{"formula": "CsCu2Cl3", "sg": "Cmcm", "case": "+3% isotropic strain within the (001) plane", "xc": "DFT (PBE)", "calculated smallest valence-to-conduction band gap at the same k-point [eV]": 1.783, "lab value": "CsCu2Cl3 (Cmcm): optical gap = 4.33 eV (film, 90 K, optical absorption)"}